Simulation summary

Calculations on tetragonal AuCuAgBr₄ (I4̄) with WC yield a volume of 26.1 Å³/atom.
Experimentally, PbHfO3 (Pbam) has a volume of 14.10 Å³/atom (100 K, diffraction). With MACE-MPA-0+D3(BJ) (machine-learned potential), we obtain for orthorhombic lead hafnate (Amm2) a volume of 14.4 Å³/atom.
Calculations on monoclinic GaAlCu₂O₄ (P2/c) (2 + 2 superlattice) with PBEsol yield an effective mass of electrons of 0.57 m_0.
With HSE06, we obtain for tetragonal PbBa₈GeP₂ (P4/mmm) (2 + 2 superlattice) a formation energy of -0.75 eV atom⁻¹.
With MACE-MPA-0 (machine-learned potential), we obtain for monoclinic NiCoPdPt₃Si₃Ge₃ (Pm) (1 + 1 superlattice) a formation energy of -0.37 eV atom⁻¹.
With PBEsol, we obtain for orthorhombic PdCoGe₂ (Pmc2₁) (1 + 1 superlattice) a formation energy of -0.41 eV atom⁻¹.
Calculations on orthorhombic Rh₂IrCoMo₂Ta₂ (Pmmm) (1 + 1 superlattice) with r²SCAN+rVV10 yield a N(E) within ~0.4 eV of EF of 0.761 states/eV per atom.
With PET-MAD-S 1.6 (machine-learned potential), we obtain for tetragonal InAu₂Zr₃ (P4/mmm) a formation energy of -0.47 eV atom⁻¹.
Calculations on tetragonal Al₃Rh₂Mo (P4/mmm) with LDA (remark: doubtful: it includes the strain energy of another functional's geometry) yield a formation energy of -0.72 eV atom⁻¹.
With LDA, we obtain for a 2D sheet of ordered GaTe₀.₅Se₀.₅ (two layers, turned 180°, Se over a hollow) (remark: doubtful) an EA of 4.18 eV.
Calculations on hexagonal NiFeGe₂ (P6/mmm) (2 + 2 superlattice) with optB86b-vdW yield a N(E) within ~0.4 eV of EF of 0.683 states/eV per atom, a spin polarisation in the vicinity of the Fermi level of -35.19 % and a highest spin magnetic moment among all atomic sites of 1.331 μB.
With r²SCAN, we obtain for trigonal gadolinium indate (P3m1) (1 + 1 superlattice) an orientationally averaged effective hole mass (harmonic average) of 0.985 m_0 and a highest spin magnetic moment among all atomic sites of 6.748 μB.
Calculations on monoclinic ordered YSn₀.₅Ge₀.₅ (C2/m) (2 + 2 superlattice) with r²SCAN+D3(BJ) yield a N(E) within ~0.4 eV of EF of 0.484 states/eV per atom.
With MGGAC, we obtain for monoclinic Ge₄N₄SO (Cm) an effective mass of electrons of 0.30 m_0.
Calculations on SnPbBi2O4Cl2 (Amm2) with PBE0@PBE yield a computed band gap Eg of 3.04 eV.
With LDA, we obtain for CdTiAlGa (Pmmm) (3 + 3 superlattice) a N(E) within ~0.4 eV of EF of 0.410 states/eV per atom.